First-principles data

When intermetallic RuNiCu₂ (R3m) is calculated with hybrid DFT (HSE06), the theoretical Eg is 0.00 eV.
When the (10-10) surface plane of calcium palladium gallium germanide Ca₃Pd₂Ga₃Ge (P-62m) (12.6 Å thin film) is calculated with DFT (LDA), the theoretical Eg is 0.00 eV.
We ran LDA+SOC on a sheet of RhTeBr (P3m1) (3 ML) (remark: doubtful: the gap is so narrow that the bands may be crossed or inverted) and found that its theoretical Eg is 0.02 eV.
We ran DFT (r2SCAN) on a (110) film of intermetallic Sr₂Ir (thickness t ≈ 8 Å) and found that its theoretical Eg is 0.00 eV.
When the cesium tantalum bromide Cs₂TaBr₆ (Fm-3m) is calculated with r2SCAN+SOC, the theoretical Eg is 0.00 eV.
We ran hybrid DFT (HSE06) on Pr₂Ni₂ON₃ (Fmmm) and found that its theoretical Eg is 0.00 eV.
When PbSn5Se2S4 (C2) is calculated with mBEEF (remark: doubtful: so small a gap may close between the k-points), the theoretical Eg is 0.10 eV.
When intermetallic V₅Al₃(100) (I-4m2) (5.5 Å thin film) is calculated with DFT (r2SCAN), the theoretical Eg is 0.00 eV.
We ran hybrid DFT (HSE06) on ordered Sr₀.₅Ca₁.₅Zn(110) (P4mm) (10.5 Å thin film) and found that its theoretical Eg is 0.00 eV.
We ran HSE12s on the (101) surface plane of hafnium iron silicide Hf₄FeSi (P4/mcc) (8.2 Å thin film) and found that its theoretical Eg is 0.00 eV.
We ran HISS on Zr₂N₂O (I4/mmm) and found that its theoretical Eg is 3.34 eV.
We ran DFT (LDA) on Ag₆NbSbSe₆Te₂ (R3m) and found that its theoretical Eg is 0.52 eV.
We ran HSE12 on CsIBr₂(10-10) (R-3m) (14.8 Å thin film) and found that its theoretical Eg is 3.30 eV.
When the (110) surface of α-PbO2-type SnO2 (Pbcn) (7.3 Å film) is calculated with r2SCAN+D3(BJ)-ATM, the theoretical Eg is 2.02 eV. In the lab, SnO2 (Pbcn) shows a band gap of 3.74 eV (film, optical transmission).
We ran hybrid DFT (HSE06) on intermetallic HfV₆Sn₆ (P6/mmm) and found that its theoretical Eg is 0.00 eV.
When Cs₂Cd₂OSe₂ (P-1) is calculated with hybrid DFT (HSE06), the theoretical Eg is 2.52 eV.
When the (11-20) surface of La2ZnVO6 (R-3) (5.6 Å film) is calculated with HSE12, the theoretical Eg is 3.96 eV.
When Cs₂Al₂P₂S(110) (C2/m) (11.2 Å thin film) is calculated with HISS+SOC, the theoretical Eg is 2.95 eV.
When a sheet of TaNi2S3 (P21/m) (1 layer) is calculated with HSE06+D3(BJ), the theoretical Eg is 0.00 eV.
We ran DFT (r2SCAN) on a (100) film of strontium zinc arsenide SrZn₂As₂ (slab thickness of about 8 Å, indexed in the ordered cell, As atoms nearest the surface replaced with P) and found that its theoretical Eg is 0.33 eV.
We ran HISS on a sheet of SnZnSSe (P3m1) (2 ML) and found that its theoretical Eg is 1.72 eV.
We ran DFT (PBEsol) on intermetallic Sr₂AlInBi₄ (Pmma) and found that its theoretical Eg is 0.00 eV.
We ran DFT (r2SCAN) on WMnNi2 (I4/mmm) and found that its theoretical Eg is 0.00 eV.
When intermetallic TiRuIrAl (F-43m) is calculated with DFT (LDA) (remark: doubtful: the gap is so narrow that the bands may be crossed or inverted), the theoretical Eg is 0.03 eV.
We ran HSEsol on a sheet of LuH₂Br (R-3m) (2 ML) and found that its theoretical Eg is 2.23 eV.
When a (11-20) film of BaAg2Al (about 11 Å thick (on the ordered crystal's own axes), with Cu for the outermost Ag) is calculated with DFT (r2SCAN), the theoretical Eg is 0.00 eV.
We ran M06-SX on Ca₆SeS₅ (C2/m) and found that its theoretical Eg is 3.56 eV.
We ran hybrid DFT (HSE06) on intermetallic LaGa₂Al₄(100) (Cmmm) (8.5 Å thin film) and found that its theoretical Eg is 0.00 eV.
We ran hybrid DFT (HSE06) on the (110) surface of HfAgCuIn (F-43m) (11.5 Å film) and found that its theoretical Eg is 0.00 eV.
We ran hybrid DFT (HSE06) on intermetallic VNi₃(100) (Pmmn) (6.1 Å thin film) and found that its theoretical Eg is 0.00 eV.
When intermetallic TiIn₃(100) (I4/mmm) (4.2 Å thin film) is calculated with DFT (r2SCAN), the theoretical Eg is 0.00 eV.
When the (100) surface plane of potassium sodium phosphide KNa₂P (Pmmn) (9.8 Å thin film) is calculated with GW (G0W0@r2SCAN), the theoretical Eg is 1.15 eV.